- Lu2SnS5 in Imm2: r²SCAN bulk elastic modulus 46 GPa
- AuGa2 in #225: r²SCAN cell volume per atom 19 Å^3/atom; vs expt.: volume = 18.57 Å³/atom (diffraction)